Calculated properties

Task: estimate the HSE06, with r2SCAN's spin-orbit correction result for Cs8Pb7ZnO12 in R3, rhombohedral (light: 450, lifetime: 1, gap: HSE06, bands: semilocal).
Answer: calculated bandgap of the PV cell absorber 2.17 eV

Task: estimate the HSE06, with r2SCAN's spin-orbit correction result for ThTe2I2 in C2/m, monoclinic (light: 520, lifetime: 1, gap: HSE06, bands: semilocal).
Answer: calculated bandgap of the PV cell absorber 1.34 eV

Q: What does HSE06, with r2SCAN's spin-orbit correction give for Cu2GaAl3P2Se4 in C2 (light: 638, lifetime: 1, gap: HSE06, bands: semilocal)?
A: The calculated bandgap of the PV cell absorber is 1.87 eV.

Q: What does HSE06, with r2SCAN's spin-orbit correction give for Zn2SeS in Pca2_1, orthorhombic?
A: The calculated bandgap of the PV cell absorber is 2.87 eV.

Task: estimate the HSE06, with r2SCAN's spin-orbit correction result for LiInGe2P4 in I-4 (light: 520, lifetime: 1, gap: HSE06, bands: semilocal).
Answer: calculated bandgap of the PV cell absorber 1.88 eV

Q: What does HSE06, with r2SCAN's spin-orbit correction give for MgCd2TeSe2 in I-4m2, tetragonal (light: lamp, lifetime: 1, gap: HSE06, bands: semilocal)?
A: The calculated bandgap of the PV cell absorber is 1.63 eV.

Task: estimate the HSE06, with r2SCAN's spin-orbit correction result for Al2Te5 in C2/m, monoclinic.
Answer: calculated bandgap of the PV cell absorber 1.40 eV

Q: What does HSE06, with r2SCAN's spin-orbit correction give for TaOI2Cl in C2/m, monoclinic (light: lamp, lifetime: 1, gap: HSE06, bands: semilocal)?
A: The calculated bandgap of the PV cell absorber is 2.11 eV.

Experimentally, MgGeP2 (sphalerite, F-43m) has a band gap of 2.0 eV.
Task: estimate the HSE06, with r2SCAN's spin-orbit correction result for chalcopyrite magnesium germanium phosphide (light: 520, lifetime: 1, gap: HSE06, bands: semilocal).
Answer: calculated bandgap of the PV cell absorber 2.07 eV

Task: estimate the HSE06, with r2SCAN's spin-orbit correction result for Pb5SnO8 in P2_12_12, orthorhombic.
Answer: calculated bandgap of the PV cell absorber 2.37 eV

Q: What does HSE06, with r2SCAN's spin-orbit correction give for MgIn2Te4 (magnesium indium telluride) in I-4, tetragonal (light: 520, lifetime: 1, gap: HSE06, bands: semilocal)?
A: The calculated bandgap of the PV cell absorber is 1.75 eV.

Task: estimate the HSE06, with r2SCAN's spin-orbit correction and a shift set by hand result for LiBaMgSbTe in Pnma, orthorhombic (light: 638, lifetime: 1, gap: HSE06, bands: semilocal, shift: 0.44) (remark: with an input set by hand).
Answer: calculated bandgap of the PV cell absorber 1.72 eV

Q: What does HSE06, with r2SCAN's spin-orbit correction give for Te2Se in P6_3mc, hexagonal?
A: The calculated bandgap of the PV cell absorber is 0.49 eV.

Task: estimate the HSE06, with r2SCAN's spin-orbit correction and a shift set by hand result for CdZn3Si4As8 in P-4, tetragonal (light: 638, lifetime: 1, gap: HSE06, bands: semilocal, shift: 0.16) (remark: with an input set by hand).
Answer: calculated bandgap of the PV cell absorber 1.89 eV

Task: estimate the HSE06, with r2SCAN's spin-orbit correction result for TeS2 in C2 (light: 520, lifetime: 1, gap: HSE06, bands: semilocal).
Answer: calculated bandgap of the PV cell absorber 1.77 eV

In experiments on Al0.2Ga0.8As (alloy, F-43m), the band gap is 1.76 eV (film, low temperature, -400 mV bias, photocurrent onset).
Q: What does HSE06, with r2SCAN's spin-orbit correction give for Ga4AlAs5 in I-4, tetragonal (light: sun, lifetime: 1, gap: HSE06, bands: semilocal)?
A: The calculated bandgap of the PV cell absorber is 1.56 eV.

Task: estimate the HSE06, with r2SCAN's spin-orbit correction result for Zn4In2AsPTe4 in Pmm2, orthorhombic (light: sun, lifetime: 1, gap: HSE06, bands: semilocal).
Answer: calculated bandgap of the PV cell absorber 1.46 eV

Task: estimate the HSE06, with r2SCAN's spin-orbit correction result for Ga7Al4As11 in P3m1.
Answer: calculated bandgap of the PV cell absorber 1.50 eV

Q: What does HSE06, with r2SCAN's spin-orbit correction give for CdAlSbSe in Pca21 (light: sun, lifetime: 1, gap: HSE06, bands: semilocal)?
A: The calculated bandgap of the PV cell absorber is 1.62 eV.

Q: What does HSE06, with r2SCAN's spin-orbit correction give for TeS7 in P2_1/c, monoclinic (light: 450, lifetime: 1, gap: HSE06, bands: semilocal)?
A: The calculated bandgap of the PV cell absorber is 2.49 eV.

Measurements on BaCu2S2 (α, Pnma) find a band gap of 2.3 eV.
Task: estimate the HSE06, with r2SCAN's spin-orbit correction result for BaCu2S2 in I41/amd (light: 405, lifetime: 1, gap: HSE06, bands: semilocal).
Answer: calculated bandgap of the PV cell absorber 2.71 eV

Q: What does HSE06, with r2SCAN's spin-orbit correction give for LiCu5Al6Te12 in C2 (light: 520, lifetime: 1, gap: HSE06, bands: semilocal)?
A: The calculated bandgap of the PV cell absorber is 2.18 eV.

In the lab, PdPS (Pbcn) shows a band gap of 1.45 eV.
Task: estimate the HSE06, with r2SCAN's spin-orbit correction result for PdPS (palladium phosphide sulfide) in Pbcn, orthorhombic.
Answer: calculated bandgap of the PV cell absorber 1.80 eV

Measurements on CuAlSe2 (I-42d) find a band gap of 2.6 eV.
Task: estimate the HSE06, with r2SCAN's spin-orbit correction result for chalcopyrite copper aluminum diselenide in I-42d, tetragonal (light: 450, lifetime: 1, gap: HSE06, bands: semilocal).
Answer: calculated bandgap of the PV cell absorber 2.31 eV